Bi$_3$SbSe$_3$Te$_3$ in #8 was studied in PBEsol, where its lattice constant a equals 19.85 Å, its lattice constant b equals 4.223 Å, its lattice constant c equals 7.309 Å, its density equals 7.489 g/cm³, its mean distance to the nearest neighbour equals 2.931 Å and its β of the conventional cell equals 97.85 °. Within PBEsol, ordered CuIn$_{0.5}$Al$_{1.5}$ in #42 is found to have a lattice constant a of 4.963 Å, a lattice constant b of 8.764 Å, a lattice constant c of 8.667 Å, a density of 5.689 g/cm³, a mean distance to the nearest neighbour of 2.566 Å and a shortest distance between two atoms of 2.481 Å. ordered PtTe$_{1.75}$S$_{0.25}$ in #143 was studied in r2SCAN+D3(BJ), where its lattice constant a equals 7.957 Å and its lattice constant c equals 5.282 Å. Within PBEsol, Ba replacing La in LaB$_6$ (lanthanum hexaboride) in #221 (1 in 8) is found to have a lattice constant a of 4.143 Å, a mean distance from the doped site to its 24 nearest neighbours of 3.056 Å and a change in volume per atom of 0.904 %. Within LDA, MgAl2O4 spinel in Fd-3m is found to have a lattice constant a of 8.023 Å. As measured, it has a = 8.08 Å. Bi replacing Sn in tin germanide (SnGe$_2$) in #164 (1 in 8) was studied in PBE, where its lattice constant a equals 4.296 Å, its lattice constant c equals 10.70 Å, its mean distance from the doped site to its 4 nearest neighbours equals 2.863 Å and its change in volume per atom equals 1.591 %. Within r²SCAN, Ag replacing Cd (next to 2 S and 2 Se) in ordered CdS$_{0.6}$Se$_{0.4}$ in #119 (20% Ag) is found to have a lattice constant a of 4.197 Å, a mean distance from the doped site to its 4 nearest neighbours of 2.533 Å and a change in volume per atom of -2.175 %. rhombohedral arsenic was studied in PBE, where its lattice constant a equals 3.810 Å and its lattice constant c equals 10.79 Å. In the lab, it shows a = 3.76, c = 10.548 Å (α (metallic, rhombohedral), 299 K). Within PBE, Ti$_3$CN$_2$ in #71 is found to have a lattice constant a of 3.021 Å, a lattice constant b of 4.267 Å, a lattice constant c of 9.088 Å, a density of 5.205 g/cm³, a mean distance to the nearest neighbour of 2.128 Å and a shortest distance between two atoms of 2.123 Å. trigonal elemental selenium was studied in PBE+D3(BJ), where its lattice constant a equals 4.063 Å and its lattice constant c equals 5.135 Å. Measurements on Se (P3221) find a = 4.36, c = 4.96 Å (γ). Ge replacing Sn in AgCu$_2$Sn intermetallic in #31 (1 in 8) was studied in PBEsol, where its lattice constant a equals 4.421 Å, its lattice constant b equals 4.959 Å, its lattice constant c equals 5.527 Å, its mean distance from the doped site to its 12 nearest neighbours equals 2.733 Å and its change in volume per atom equals -1.169 %. Within r²SCAN, GeSi$_3$C$_3$Sn in #25 is found to have a lattice constant a of 3.332 Å, a lattice constant b of 6.803 Å, a lattice constant c of 4.912 Å, a density of 4.647 g/cm³, a mean distance to the nearest neighbour of 1.978 Å and a mean distance from Si to its 2 nearest neighbours of 1.914 Å. Within PBE+D3(BJ), Sc replacing W in WSe$_2$ (tungsten(IV) selenide) in #194 (under -4.5% of biaxial strain in the (0001) plane, 1 in 8) is found to have a lattice constant a of 3.133 Å, a lattice constant c of 13.12 Å, a mean distance from the doped site to its 6 nearest neighbours of 2.582 Å and a change in volume per atom of 0.698 %. Sb replacing S (site 1 of 5) in HfSn$_2$S$_5$Se in #156 (5% Sb) was studied in PBE+D3(BJ), where its lattice constant a equals 3.686 Å, its lattice constant c equals 17.45 Å, its mean distance from the doped site to its 3 nearest neighbours equals 2.925 Å and its change in volume per atom equals 0.500 %. In3PSb2 in Cm was studied in PBEsol, where its lattice constant a equals 7.710 Å, its lattice constant b equals 13.38 Å and its lattice constant c equals 4.458 Å. Within PBE, titanium niobium nitride (TiNbN$_2$) in #156 is found to have a lattice constant a of 3.205 Å, a lattice constant c of 5.706 Å, a density of 5.520 g/cm³, a mean distance to the nearest neighbour of 1.975 Å and a shortest distance between two atoms of 1.946 Å. Within PBEsol, tungsten titanium oxide (WTiO$_4$) in #44 is found to have a lattice constant a of 3.998 Å, a lattice constant b of 6.545 Å, a lattice constant c of 7.361 Å, a density of 5.099 g/cm³, a mean distance to the nearest neighbour of 1.872 Å and a shortest distance between two atoms of 1.831 Å. bismuth selenide (Bi$_3$Se$_4$) in #166 was studied in PBE+D3(BJ), where its lattice constant a equals 4.325 Å, its lattice constant c equals 36.76 Å, its density equals 7.889 g/cm³, its mean distance to the nearest neighbour equals 2.912 Å and its mean spacing of the layers equals 12.25 Å. In the lab, Bi3Se4 (R-3m) shows a = 4.23, c = 40.5 Å (rhombohedral, related to tetradymite, hexagonal axes, electron diffraction). Se substituting for As in GaAlNAs in P3m1 (1 in 9) was studied in PBE, where its lattice constant a equals 3.643 Å, its lattice constant c equals 5.997 Å, its mean distance from the doped site to its 4 nearest neighbours equals 2.467 Å and its change in volume per atom equals 0.707 %. ruthenium nickel silicide (RuNi$_2$Si$_6$) in #164 was studied in PBEsol, where its lattice constant a equals 3.853 Å, its lattice constant c equals 9.522 Å, its density equals 5.250 g/cm³, its mean distance to the nearest neighbour equals 2.346 Å and its shortest distance between two atoms equals 2.314 Å. Within PBEsol, stishovite (SiO2) in P42/mnm (under +1% of biaxial strain in the (001) plane) is found to have a lattice constant a of 4.236 Å. As measured, unstrained SiO2 (stishovite, P42/mnm) has a = 4.178 Å (296 K, X-ray diffraction). Mn replacing Mg in barium magnesium indium germanide (Ba$_2$MgInGe$_2$) in #25 (1 in 4) was studied in PBEsol, where its lattice constant a equals 4.562 Å, its lattice constant b equals 4.950 Å, its lattice constant c equals 7.922 Å, its mean distance from the doped site to its 3 nearest neighbours equals 2.491 Å and its change in volume per atom equals -1.567 %. S replacing P (site 1 of 3) in GaAl$_5$P$_3$As$_3$ in #156 (1 in 9) was studied in r²SCAN, where its lattice constant a equals 3.944 Å, its lattice constant c equals 19.21 Å, its mean distance from the doped site to its 4 nearest neighbours equals 2.449 Å and its change in volume per atom equals -0.238 %. 2H-aluminium phosphide was studied in PBE, where its lattice constant a equals 3.888 Å and its lattice constant c equals 6.375 Å. Se replacing Cl (SeCl) (next to 4 Bi, 4 Cl, 4 F and 1 Na) in NaBiF₂Cl₂ in P4mm (sublattice concentration 1/8) was studied in PBE, where its lattice constant a equals 4.016 Å, its lattice constant c equals 6.913 Å, its mean distance from the doped site to its 13 nearest neighbours equals 3.152 Å and its change in volume per atom equals 1.365 %. Within PBEsol, P substituting for S (next to 3 Sn) in ZrSn3S8 in R-3m (1 in 16) is found to have a lattice constant a of 7.365 Å, a lattice constant c of 17.75 Å, a mean distance from the doped site to its 3 nearest neighbours of 2.568 Å and a change in volume per atom of 0.529 %. Within PBE, barium calcium cadmium antimonide (BaCaCd$_4$Sb$_4$) in #10 is found to have a lattice constant a of 7.916 Å, a lattice constant b of 4.807 Å, a lattice constant c of 8.271 Å and a β of the conventional cell of 90.24 °. Within rev-vdW-DF2, CaSnF$_2$I$_2$ in #99 is found to have a lattice constant a of 4.066 Å, a lattice constant c of 9.005 Å, a density of 5.027 g/cm³, a mean distance to the nearest neighbour of 2.704 Å and a mean spacing of the layers of 9.005 Å. Cu$_2$Al$_3$ intermetallic in #166 was studied in PBE, where its lattice constant a equals 2.834 Å, its lattice constant c equals 31.01 Å, its density equals 4.803 g/cm³, its mean distance to the nearest neighbour equals 2.587 Å and its shortest distance between two atoms equals 2.583 Å. HfTeH$_2$ in #123 was studied in PBEsol, where its lattice constant a equals 3.871 Å, its lattice constant c equals 5.424 Å, its density equals 6.295 g/cm³, its mean distance to the nearest neighbour equals 2.130 Å and its mean distance from H to its 2 nearest neighbours equals 1.935 Å. HfRh$_3$ intermetallic in #221 was studied in PBE, where its lattice constant a equals 3.944 Å, its density equals 13.19 g/cm³, its mean distance to the nearest neighbour equals 2.789 Å and its shortest distance between two atoms equals 2.789 Å. Measurements on it find a = 3.912 Å (experimental value quoted from earlier work). Mo$_3$IrCuAl$_3$ intermetallic in #156 was studied in PBEsol, where its lattice constant a equals 4.245 Å and its lattice constant c equals 7.915 Å.